First-principles data

formula	space group	case	functional	remark	result	expt.
L12 TiPd3	Pm-3m, #221	zinc-for-palladium substitution (Zn_Pd), substituted fraction x = 1/24	r2SCAN meta-GGA	-	N(E) within ~0.4 eV of EF 1.066 states/eV per atom	-
ZnGeSbAs	I2_12_12_1, #24	-	vdW-DF3-opt2	-	ZnGeAs2–ZnGeSb2 mixing energy (I-42d endmembers as reference) 25.02 meV per atom	-
GaAlBAs3	Imm2, #44	(100)-oriented surface, 3.8 Å thick	DFT-LDA	-	conduction band minimum below the vacuum level 4.01 eV	-
LiLuC2O6	R-3, #148	mercury-for-lithium substitution (Hg_Li), substituted fraction x = 1/4	r2SCAN meta-GGA	-	unit-cell edge length a 4.932 Å; cell length c 16.43 Å; doped-site bond distance d_avg, averaged over the 6 nearest neighbours 2.566 Å; relative change in volume per atom 11.49 %	-
PdNi4Cu3	P2/c	Ag substituting for Pd, 1 in 4	r2SCAN+rVV10	doubtful: the average over energy may be far from the value at the Fermi level itself, and can even change the other way	spin polarization around the Fermi energy -62.64 %	-
BeCuGaSe3	Cm, #8	(010)-oriented surface, 7.7 Å thick	HSE06 hybrid DFT	-	computed min. direct gap 2.629 eV	-
MnPdO4	C2/m, #12	2D sheet, 2 monolayers	mTASK	not the ground state	maximum spin magnetic moment on a single atom 3.288 μB	-
Na2NiVF7	Imma, #74	neutral vanadium on the nickel site, simulation box of 44 atoms	HISS	not the ground state	computed largest Eg near the Fermi energy 2.654 eV; computed highest occupied to lowest unoccupied eigenvalue gap 2.473 eV; total spin moment per cell 17 μB; maximum spin magnetic moment on a single atom 2.411 μB	-
Fe2Ru3CoAl6	Amm2, #38	-	DFT (PBEsol)	-	volume 12.4 Å^3/atom	-
Ta3Si2	P4/mbm, #127	neutral silicon vacancy defect (Vac_Si), simulation box of 30 atoms	HISS	-	N(E) within ~0.4 eV of EF 0.331 states/eV per atom	-
GaAl2AsSb2	I-4m2, #119	-	HSE06 hybrid DFT	-	enthalpy of formation -0.36 eV per atom	-
ordered GeSe0.5Te0.5	Pmc2_1, #26	2D sheet, 3 monolayers	r2SCAN+rVV10	doubtful: the cells may differ in a second way, such as a distortion that only some of them made, so their differences needn't come from the stated change	computed min. direct gap 0.480 eV	-
altaite (lead monotelluride)	-	(110)-oriented surface, 11.4 Å thick	r2SCAN+rVV10	-	conduction band minimum below the vacuum level 4.23 eV	PbTe (Fm-3m): electron affinity = 4.6 eV (photoemission)
MnNi5	P-62m, #189	-	MEAM (force field)	-	lowest zone-centre optic mode frequency (negative when imaginary) 146.6 cm-1	-
BaAu2ZnIn	I-4m2, #119	(100)-oriented surface, 4.5 Å thick	vdW-DF3-opt2	-	computed band gap 0.00 eV	-
ScNi2Ga	Fm-3m	(110) surface, 8.4 Å film	HSE12s	doubtful: it includes the strain energy of another functional's geometry	γ_surf 1.44 J/m²	-